| compound | symmetry | system | functional | result | measured |
|---|---|---|---|---|---|
| LaAl4 | I4/mmm | compare: mixture | BEEF-vdW | DFT formation energy E_form (BEEF-vdW) -0.352 eV/atom; σ(ΔE_f) over the BEEF-vdW ensemble 0.096 eV/atom; ensemble spread of the energy of decomposition into competing phases 30 meV per atom; ensemble probability of stability against decomposition into its competing phases 32 % | LaAl4 (β'): formation enthalpy = -176 kJ/mol |
| ErPt₃ | Pm3̄m, cubic | compare: elements | BEEF-vdW | DFT formation energy E_form (BEEF-vdW) -1.058 eV/atom; σ(ΔE_f) over the BEEF-vdW ensemble 0.088 eV/atom | formation enthalpy = -374.4 kJ/mol (powder, direct synthesis calorimetry) |